Computed values

Within optB88-vdW, Hf2ZrS6 (C2/m, monoclinic) (-4.5% equibiaxial strain in (001), other strain components zero) is found to have a theoretical band gap of 0.26 eV.

rock-salt SrSe (Fm-3m, cubic) (+1.2% [001] uniaxial strain) was studied in DFT (PBEsol), where its volume equals 30.0 Å³ per atom. In experiments on unstrained SrSe (Fm-3m), the volume is 30.23 Å³/atom (diffraction).

Within DFT (PBEsol), Ba2TiNbO6 (P4/mmm, tetragonal) is found to have a density of states at the Fermi level of 0.209 states/eV per atom.

Cu6PtGa (P4/mmm, tetragonal) (-3% equibiaxial strain in (110), other strain components zero) was studied in DFT (PBE), where its mean distance to the nearest neighbour equals 2.551 Å, its shortest distance from Pt to its first shell of neighbours equals 2.579 Å and its longest distance from Pt to its first shell of neighbours equals 2.659 Å.